{"compound": "Ga3BNP3", "space_group": "Cm", "method": "r2SCAN+SOC", "computed band gap [eV]": 0.00}
{"compound": "TiSnPtS6", "space_group": "P3m1", "system": "under +1.8% shear between [1-100] and [11-20]", "method": "rVV10", "remark": "doubtful: the cells may differ in a second way, such as a distortion that only some of them made, so their differences needn't come from the stated change", "lowest optical phonon at the zone centre (negative if imaginary) [cm⁻¹]": 24.25}
{"compound": "Au3AsSe4", "space_group": "P-43m", "method": "DFT (PBEsol)", "remark": "without LO-TO splitting", "highest zone-center phonon frequency [cm⁻¹]": 155}
{"compound": "Zr2S", "space_group": "P6_3/mmc", "system": "ε_[0001] = -0.75%, uniaxial", "method": "GFN1-xTB (tight binding)", "lowest optical phonon at the zone centre (negative if imaginary) [cm⁻¹]": 41.39}
{"compound": "CaIrRuSi2", "space_group": "I-4m2", "method": "PET-OMAD-S (machine-learned potential)", "shear modulus (Hill average) [GPa]": 73.57, "Young's modulus (Hill average) [GPa]": 185.4, "elastic constant C11 [GPa]": 249.2, "elastic constant C12 [GPa]": 87.53, "elastic constant C13 [GPa]": 83.60, "elastic constant C33 [GPa]": 170.3}
{"compound": "SnPbGe2", "space_group": "Pmc2_1", "system": "ε_biax = +0.8% in the (001) plane", "method": "HSE06 hybrid DFT", "volume [Å³ per atom]": 30.6}
{"compound": "Cs2AgBiCl6 double perovskite", "space_group": "Fm-3m", "system": "-1.6% biaxial strain in the (001) plane", "method": "r2SCAN+D3(BJ)-ATM", "static dielectric constant": 10.3}
{"compound": "Ca3PtAl3Sn2", "space_group": "P-62m", "method": "PET-OMAD-S (machine-learned potential)", "volume [Å³ per atom]": 22.0}
{"compound": "ordered Mg0.25Hg0.25Zn0.25Cd0.25Te", "space_group": "Cm", "method": "HSE06 hybrid DFT", "volume [Å³ per atom]": 33.3}
{"compound": "BaInAlGe2", "space_group": "P3m1", "method": "MACE-MPA-0 (machine-learned potential)", "bulk modulus [GPa]": 43}
{"compound": "CaAl2C2", "space_group": "P-3m1", "method": "DFT-LDA", "remark": "doubtful: it includes the strain energy of another functional's geometry", "formation energy [eV per atom]": -0.31}
{"compound": "GeSb2Se4", "space_group": "R-3m", "system": "[0001] axis strained by -2.25%, remaining dimensions unchanged", "method": "r2SCAN+rVV10", "remark": "without LO-TO splitting", "highest zone-center phonon frequency [cm⁻¹]": 211}
{"compound": "LaAuAl", "space_group": "P-62m", "method": "WC", "density of states within about 0.2 eV of the Fermi level [states/eV per atom]": 0.497}
{"compound": "CsLi2Sb", "space_group": "Fm-3m", "method": "DFT (PBEsol)", "remark": "doubtful", "mean electronic relative permittivity": 10.10, "long-wavelength refractive index (mean over directions)": 3.178}
{"compound": "Rh3Sn", "space_group": "Pm-3m", "method": "HSE06 hybrid DFT", "lowest optical phonon at the zone centre (negative if imaginary) [cm⁻¹]": 136.3}
{"compound": "Pb2TeBrCl", "space_group": "C2/m", "method": "r2SCAN+rVV10", "mean distance from Br to its 3 nearest neighbours [Å]": 3.050, "mean distance from Cl to its 3 nearest neighbours [Å]": 2.922}
{"compound": "LiNi2P2", "space_group": "I4/mmm", "method": "DFT (PBEsol)", "volume [Å³ per atom]": 12.6, "experimental value": "volume = 13.04 Å³/atom (diffraction)"}
{"compound": "monochlorosilane", "space_group": "Cmc2_1", "system": "at 4 GPa", "method": "HSE06+D3", "computed smallest direct gap [eV]": 6.574}
{"compound": "Sr2PtPd3", "space_group": "R-3m", "system": "ε_biax = -0.8% in the (10-10) plane", "method": "r2SCAN meta-GGA", "remark": "without LO-TO splitting", "highest zone-center phonon frequency [cm⁻¹]": 215}
{"compound": "MnCo", "space_group": "Pmma", "system": "ε_biax = +1% in the (001) plane", "method": "optB88-vdW", "remark": "without LO-TO splitting", "highest zone-center phonon frequency [cm⁻¹]": 284}
{"compound": "Ba2SrCa3Mg6", "space_group": "C2/m", "method": "DFT (PBEsol)", "longitudinal speed of sound in a polycrystal [km/s]": 3.801, "transverse speed of sound in a polycrystal [km/s]": 2.155, "elastic Debye temperature [K]": 220.6}
{"compound": "Ba2CuAu", "space_group": "R3m", "method": "WC", "density of states within about 0.2 eV of the Fermi level [states/eV per atom]": 0.690, "mean Fermi velocity [10⁵ m/s]": 3.529}
{"compound": "RhPt3Zn4", "space_group": "P4/mmm", "method": "DFT (PBEsol)", "bulk modulus [GPa]": 205}
{"compound": "Mn2Co3Al", "space_group": "Cmmm", "method": "r2SCAN+rVV10", "net magnetic moment [μB per atom]": 1.35}